Cs3Mn3V4O16 (P-1): theory against experiment

### Volume
| source | value | notes |
|---|---|---|
| r2SCAN+U | 16.79 Å³/atom | calculated |
| experiment | 16.60 Å³/atom | diffraction |